First-principles data

| crystal | space group | system | functional | remark | result | observed |
|---|---|---|---|---|---|---|
| orthorhombic strontium molybdate(IV) | Imma, orthorhombic | ε_[001] = -0.75%, uniaxial | PBEsol | - | longest distance from Mo to its first shell of neighbours 1.978 Å; mean transverse strain 0.265 % | - |
| orthorhombic TiMo3 | Immm, orthorhombic | - | HSE06 | - | formation energy -0.1 eV/atom | - |
| BaSn2O3 | C2/c | - | vdW-DF-C09 | doubtful: it includes the strain energy of another functional's geometry | formation energy -2.0 eV/atom | - |
| tetragonal RbBe4As3 | P4/mmm, tetragonal | - | PBEsol | - | electron effective mass 0.37 m_e | - |
| MgReS4 | Cmmm | - | PET-OMat-S (machine-learned potential) | - | lowest optical phonon at the zone centre (negative if imaginary) -80.78 cm⁻¹ | - |
| trigonal H8TiN2F6 | P-3m1, trigonal | at 2 gigapascals | DD-r²SCANH | - | onset of strong absorption (10 per μm) 10.29 eV; reflectance at 589 nm 3.436 %; refractive index at 589 nm 1.455; extinction coefficient at 589 nm 0.000; refractive index at 193 nm 1.525; extinction coefficient at 193 nm 0.000 | - |
| Y4Au4SiGe3 | Cm | +2.4% biaxial strain in the (010) plane, other dimensions held | PBEsol | - | density of states within about 0.4 eV of the Fermi level 0.390 states/eV per atom; energy relative to the unstrained cell 15.45 meV/atom; mean in-plane stress, positive in tension 4.832 GPa | - |
| Ti4InN2S | P-6m2 | -2.4% biaxial strain in the (11-20) plane | HSEsol | - | density of states within about 0.2 eV of the Fermi level 0.368 states/eV per atom; energy relative to the unstrained cell 18.79 meV/atom; mean in-plane stress, positive in tension -10.19 GPa | - |
| monoclinic Na2AuGaF6 | C2/m, monoclinic | ε_biax = -0.5% in the (100) plane | HSE06 | - | calculated band gap 4.5 eV | - |
| monoclinic Ag6AsPS8 | Pm, monoclinic | lattice parameters set to Ag6AsPSe8 values | evGW@r²SCAN | - | calculated band gap 1.9 eV | - |
| monoclinic C7H6Cl4N2O2 | Cc, monoclinic | at 2 gigapascals | r²SCAN+D3(BJ) | - | volume 12 Å³/atom | C7H6Cl4N2O2 (Cc) at ambient pressure: volume 13.28 Å³/atom (295 K, diffraction) |
| monoclinic YCuSnS3 | P21/m, monoclinic | - | DD-PBE0+SOC | - | calculated smallest direct gap 2.285 eV | - |
| rhombohedral Hf5ZrS3 | R3, rhombohedral | - | MACE-MPA-0 (machine-learned potential) | - | elastic constant C44 81.42 GPa; Poisson's ratio (Hill average) 0.289; longitudinal speed of sound in a polycrystal 4.697 km/s; transverse speed of sound in a polycrystal 2.557 km/s; elastic Debye temperature 316.8 K | - |
| tetragonal MgY2Se4 | I-4, tetragonal | lattice parameters set to MgIn2Se4 values | HSE06 | - | calculated smallest direct gap 3.434 eV; elastic constant C11 39.07 GPa; elastic constant C12 38.42 GPa; elastic constant C13 36.83 GPa; elastic constant C33 34.86 GPa; elastic constant C44 10.98 GPa | - |
| hexagonal Si2Ge | P63/mmc, hexagonal | - | r2SCAN | - | density 4.425 g/cm³; mean distance to the nearest neighbour 2.578 Å; lattice constant a 4.653 Å; lattice constant c 5.156 Å; mean distance from the Si site to its first shell of neighbours 2.880 Å | - |
| tetragonal HfTaV2Ge2 | P4mm, tetragonal | - | PBEsol | - | formation energy -0.6 eV/atom | - |